Calculated properties

Ni4Al5 (space group I4/mmm, #139) by MEAM (force field) -> volume 12.8 Å³ per atom
In7P2As4Sb (space group R3m, #160), under 4 GPa pressure by r2SCAN -> volume 26.9 Å³ per atom
SrCa3Po4 (space group Pm-3m), +1.5% biaxial strain in the (110) plane by r2SCAN -> volume 37.2 Å³ per atom
In5FeYb (space group P4/mmm, #123) by PBEsol (remark: not the ground state) -> volume 21.8 Å³ per atom
double perovskite WCoBa2O6 by SevenNet-l3i5 (machine-learned potential) -> volume 14.0 Å³ per atom [experiment: volume 13.30 Å³/atom (diffraction)]
Zn2Si2Bi3Sb (space group C2, #5) by r2SCAN -> volume 29.7 Å³ per atom
Mo3Cr3Si2 (space group R-3, #148) by OFR2 -> volume 12.8 Å³ per atom
Bi2In4LiCs (space group P3m1, #156) by PBEsol -> volume 32.3 Å³ per atom
SrEuHg4Sn4 (space group P4mm) by r2SCAN -> volume 28.4 Å³ per atom
SnCdAsSb (space group Cc, #9), uniaxially strained by +1% along [001] by PBEsol -> volume 31.1 Å³ per atom
Cd2SnGeP2As2 (space group C2) by PET-OMat-S (machine-learned potential) -> volume 26.3 Å³ per atom
Mo3V (space group Fm-3m, #225), under 2.5 GPa pressure by r2SCAN -> volume 14.9 Å³ per atom
hexagonal La2O2S, uniaxially strained by -1% along [1-100] by r2SCAN -> volume 19.7 Å³ per atom [experiment: unstrained La2O2S (P-3m1): volume 19.70 Å³/atom (diffraction)]
δ′-NbN (space group P63/mmc), at 1.5 GPa, started as NiAs type by r2SCAN -> volume 10.8 Å³ per atom [experiment: NbN (P63/mmc) at ambient pressure: volume 10.55 Å³/atom (diffraction)]
Ga3Ag4MgCa2 (space group P-4m2, #115) by r2SCAN+SOC -> volume 21.1 Å³ per atom
In5Zn (space group Cmmm, #65) by r2SCAN -> volume 24.4 Å³ per atom
MoAs2 (space group Cmc21, #36), (001) biaxial strain, ε = +2% by r2SCAN -> volume 17.5 Å³ per atom [experiment: unstrained MoAs2 (C2): volume 16.77 Å³/atom (diffraction)]
Pb2SeTe (space group R-3m) by LDA -> volume 30.3 Å³ per atom
Ti5Si (space group R32, #155), under 5 GPa pressure by PBEsol -> volume 15.2 Å³ per atom
RuLaSr2O6 (space group P4/mmm, #123) by PBEsol -> volume 15.3 Å³ per atom
NbTlF8 (space group Amm2, #38) by LDA (remark: doubtful: it relaxed to a cell whose proportions differ from the given one's by over 8%) -> volume 12.6 Å³ per atom
TiSi3NbC5 (space group P3m1, #156), uniaxially strained by -0.5% along [0001] by r2SCAN -> volume 11.6 Å³ per atom
GaNb2C MAX phase, uniaxially strained by +1% along [0001] by BEEF-vdW -> volume 14.7 Å³ per atom
HfZr2TiTe8 (space group P2/m), at 8 GPa by r2SCAN+D3(BJ) -> volume 25.1 Å³ per atom
BeSe2 (space group Pnnm, #58), under 2 GPa pressure by PET-MAD-S 1.6 (machine-learned potential) -> volume 17.3 Å³ per atom
MnFeCo6 (space group Pmmm) by PET-OMat-S (machine-learned potential) -> volume 10.3 Å³ per atom
Sn5SSe4 (space group C2/m), at 1.5 GPa by PBEsol -> volume 25.1 Å³ per atom
SnHfO4 (space group Pmn21, #31), uniaxially strained by +3% along [001] by r2SCAN+rVV10 -> volume 12.3 Å³ per atom
ZnAu3Y4 (space group P4/mmm, #123), (001) biaxial strain, ε = -1% by r2SCAN -> volume 22.7 Å³ per atom
TaGeNi12Ga2 (space group I4/mmm), -3% biaxial strain in the (001) plane by PBEsol -> volume 10.9 Å³ per atom
ZrTiCN (space group R3m, #160) by LDA -> volume 10.8 Å³ per atom
anosovite-type Ta3N5 by CHGNet 0.3.0 (machine-learned potential) -> volume 13.0 Å³ per atom [experiment: volume 12.73 Å³/atom (diffraction)]